How well do first-principles methods describe Lu3Ir2Ge3 (Cmcm)?

### Volume
| source | value | notes |
|---|---|---|
| PBE | 19.41 Å³/atom | calculated |
| r2SCAN | 19.03 Å³/atom | calculated |
| experiment | 19.00 Å³/atom | diffraction |